Computed values

orthorhombic Hf<sub>2</sub>Zr<sub>2</sub>Ni<sub>7</sub>Ge<sub>6</sub> (Fmmm) / PBE / cell volume per atom: 14.7 Å³ per atom
PbSb<sub>2</sub>Te<sub>4</sub>, isolated sheet / MS2 / electron affinity (EA): 4.27 eV
MgSiO3 (C2/m), (001) surface, 16.5 Å film / revPBE (remark: doubtful: it includes the strain energy of another functional's geometry) / surface energy γ: 1.53 J m-2
Ca3NSb (Pm-3m) / PBEsol / cell volume per atom: 22.3 Å³ per atom [measured: volume 22.87 Å³/atom (diffraction)]